First-principles data

compound; space group; system; functional; remark; result; lab value
anti-ThCr2Si2-type Ce2BiO2; -; -; GGA-PBE; -; "lattice parameter along the a axis 4.029 angstrom; unit cell dimension c 13.14 angstrom; calculated density 8.115 g/cm³; mean nearest-neighbour distance 2.581 angstrom; shortest interatomic distance 2.343 angstrom"; a = 4.034 Å (powder)
CoCu3Al2; R-3m; Pt-on-Cu substitution (Pt_Cu) (8-fold site), 16.7% Pt doping; GGA-PBEsol; -; "lattice parameter along the a axis 3.843 angstrom; unit cell dimension c 20.54 angstrom; average nearest-neighbor distance at the 8-coordinate dopant site 2.552 angstrom; relative variation of the volume per atom 2.041 %"; -
Al2NP; R3m; S-on-N substitution (S_N), 1/7 substitution; r²SCAN; -; "lattice parameter along the a axis 3.527 angstrom; unit cell dimension c 17.43 angstrom; average nearest-neighbor distance at the 4-coordinate dopant site 2.442 angstrom; relative variation of the volume per atom 4.479 %"; -
SnGeSi2O8; Cmmm; -; GGA-PBE; -; "lattice parameter along the a axis 6.218 angstrom; lattice parameter b 6.370 angstrom; unit cell dimension c 5.796 angstrom"; -
BiCu; P6_3/mmc; -; GGA-PBE; -; "lattice parameter along the a axis 4.421 angstrom; unit cell dimension c 5.189 angstrom; calculated density 10.31 g/cm³; mean nearest-neighbour distance 2.729 angstrom; shortest interatomic distance 2.595 angstrom"; -
Ge2SiN4; I-42d; B-on-Si substitution (B_Si), 1/4 substitution; r²SCAN; -; "lattice parameter along the a axis 6.685 angstrom; unit cell dimension c 6.534 angstrom; average nearest-neighbor distance at the 4-coordinate dopant site 1.597 angstrom; relative variation of the volume per atom -2.394 %"; -
TiNiCuZn; P4mm; Fe-on-Ni substitution (Fe_Ni), 12.5% Fe doping; GGA-PBE; -; "lattice parameter along the a axis 3.016 angstrom; unit cell dimension c 5.917 angstrom; average nearest-neighbor distance at the 14-coordinate dopant site 2.749 angstrom; relative variation of the volume per atom -0.441 %"; -
WSTe; Pm; -; PBE+D3(BJ); -; "lattice parameter along the a axis 5.894 angstrom; lattice parameter b 3.309 angstrom; unit cell dimension c 13.13 angstrom; calculated density 8.908 g/cm³; mean nearest-neighbour distance 2.538 angstrom; cell angle beta (conventional cell) 90.29 deg"; -
ZrVSe4; Pc; -; GGA-PBEsol; -; "lattice parameter along the a axis 6.238 angstrom; lattice parameter b 6.322 angstrom; unit cell dimension c 6.542 angstrom; calculated density 5.977 g/cm³; mean nearest-neighbour distance 2.521 angstrom; cell angle beta (conventional cell) 99.42 deg"; -
TaNbCN; Pmm2; O-on-N substitution (O_N), 12.5% O doping; r²SCAN; -; "lattice parameter along the a axis 2.872 angstrom; lattice parameter b 3.004 angstrom; unit cell dimension c 5.178 angstrom; average nearest-neighbor distance at the 6-coordinate dopant site 2.283 angstrom; relative variation of the volume per atom 0.048 %"; -
MnCoNi2; Pmmm; -; GGA-PBEsol; not the ground state; "lattice parameter along the a axis 2.438 angstrom; lattice parameter b 3.498 angstrom; unit cell dimension c 4.886 angstrom; calculated density 9.218 g/cm³; mean nearest-neighbour distance 2.421 angstrom; shortest interatomic distance 2.405 angstrom"; -
L12 Pt3Pb; Pm-3m; Cd substituting for Pb, 1 in 8; GGA-PBEsol; -; "lattice parameter along the a axis 4.057 angstrom; average nearest-neighbor distance at the 12-coordinate dopant site 2.838 angstrom; relative variation of the volume per atom -0.869 %"; -
FeCoNi; I4mm; -; GGA-PBE; -; "lattice parameter along the a axis 2.492 angstrom; unit cell dimension c 10.85 angstrom; calculated density 8.551 g/cm³; mean nearest-neighbour distance 2.487 angstrom; shortest interatomic distance 2.484 angstrom"; -
orthorhombic NiGe; Pnma; -; GGA-PBEsol; -; "lattice parameter along the a axis 5.322 angstrom; lattice parameter b 3.429 angstrom; unit cell dimension c 5.745 angstrom; calculated density 8.320 g/cm³; mean nearest-neighbour distance 2.323 angstrom; shortest interatomic distance 2.323 angstrom"; a = 5.4, b = 3.45, c = 5.85 Å (powder, X-ray diffraction, on the paper's own axes)
Hf3ZrS8; P-3m1; -; PBE+D3(BJ); -; "lattice parameter along the a axis 3.608 angstrom; unit cell dimension c 22.99 angstrom"; -
α-LiFeO2-type LiInO2; -; Ti-on-In substitution (Ti_In), 25% Ti doping; GGA-PBEsol; -; "lattice parameter along the a axis 4.261 angstrom; unit cell dimension c 9.378 angstrom; average nearest-neighbor distance at the 6-coordinate dopant site 2.032 angstrom; relative variation of the volume per atom -2.347 %"; -
NaCl-type LaN; -; -; GGA-PBE; -; "lattice parameter along the a axis 5.305 angstrom; calculated density 6.802 g/cm³; mean nearest-neighbour distance 2.653 angstrom; average distance between N and its 6 nearest neighbours 2.653 angstrom"; a = 5.3 Å (NaCl type), density 6.73 g/cm³
vacancy-ordered double perovskite Cs2PtBr6; Fm-3m; -; GGA-PBEsol; -; "lattice parameter along the a axis 10.62 angstrom; calculated density 5.220 g/cm³; mean nearest-neighbour distance 2.761 angstrom; shortest interatomic distance 2.476 angstrom"; a = 10.65 Å (K2PtCl6 type)
Sc2Pt; Pnma; -; GGA-PBE; -; "lattice parameter along the a axis 6.618 angstrom; lattice parameter b 4.516 angstrom; unit cell dimension c 8.250 angstrom; calculated density 7.678 g/cm³; mean nearest-neighbour distance 2.700 angstrom; shortest interatomic distance 2.699 angstrom"; a = 6.592, b = 4.491, c = 8.206 Å (diffraction, on the paper's own axes)
Ti2AgIn; P4mm; -; DFT-LDA; -; "lattice parameter along the a axis 3.283 angstrom; unit cell dimension c 6.322 angstrom"; -
NaCl-type AgCl; -; Zn-on-Ag substitution (Zn_Ag), 1/16 substitution; GGA-PBEsol; -; "lattice parameter along the a axis 5.460 angstrom; average nearest-neighbor distance at the 6-coordinate dopant site 2.491 angstrom; relative variation of the volume per atom 0.680 %"; -
LiFeF4; Cmmm; -; GGA-PBE; not the ground state; "lattice parameter along the a axis 6.468 angstrom; lattice parameter b 6.888 angstrom; unit cell dimension c 3.078 angstrom; calculated density 3.361 g/cm³; mean nearest-neighbour distance 1.961 angstrom; shortest interatomic distance 1.897 angstrom"; -
Zn6S5Se; P3m1; -; r²SCAN; -; "lattice parameter along the a axis 3.837 angstrom; unit cell dimension c 18.90 angstrom"; -
FeCo2; P-3m1; -; GGA-PBE; -; "lattice parameter along the a axis 2.515 angstrom; unit cell dimension c 6.195 angstrom; calculated density 8.500 g/cm³; mean nearest-neighbour distance 2.488 angstrom; shortest interatomic distance 2.474 angstrom"; -